DFT results

| Compound | Space group | Case | lab value | Theory | Mean atomic volume [A^3/atom] |
|---|---|---|---|---|---|
| triclinic C30H15IN9 | P1 | - | volume 12.48 Å³/atom (293 K, diffraction) | HSE06+D3(BJ) | 12.0 |
| rhombohedral InGa4Al2As7 | R3m | - | - | GFN1-xTB (tight binding) | 23.5 |
| rhombohedral Sb | R-3m | - | volume 30.21 Å³/atom (299 K, diffraction) | PET-OMat-S+D3(BJ) (machine-learned potential) | 30.2 |
| Pb4Sn3S6Se | Cm | - | - | SG4 | 24.9 |
| orthorhombic C7H9N | Fdd2 | at 2 GPa | C7H9N (Fdd2) at ambient pressure: volume 9.48 Å³/atom (120 K, diffraction) | vdW-DF3-opt2 | 7.8 |
| orthorhombic Au2Cu3NiBi2 | Amm2 | - | - | MACE-MPA-0 (machine-learned potential) | 18.2 |
| triclinic C26H8Cl2F14N2O4 | P-1 | - | - | HSE06+D3(BJ) | 11.8 |
| tetragonal Tl2MnSiTe4 | I-42m | - | - | r²SCAN | 32.0 |
| Sn3SeTe2 | P-3m1 | - | - | r²SCAN | 30.5 |
| monoclinic W5Mo7 | P2/m | (001)-plane biaxial strain: -2% | - | r²SCAN | 15.5 |
| RbScS2 | P63/mmc | - | RbScS2 (R-3m): volume 23.98 Å³/atom (293 K, diffraction) | PBEsol | 23.5 |
| hexagonal VPdS2 | P-6m2 | - | - | PBEsol | 15.2 |
| orthorhombic ScTiO3 | Pmn21 | - | - | MACE-MPA-0+D3(BJ) (machine-learned potential) | 9.7 |
| monoclinic In2Ga4Te5Se | Cm | (010)-plane biaxial strain: -1.5% | - | HSE06+D3 | 30.9 |
| triclinic Ag3AuS6 | P1 | - | - | r²SCAN | 20.9 |
| orthorhombic PbZn2O3 | Immm | at 2.5 GPa | - | r2SCAN+D3(BJ) | 12.2 |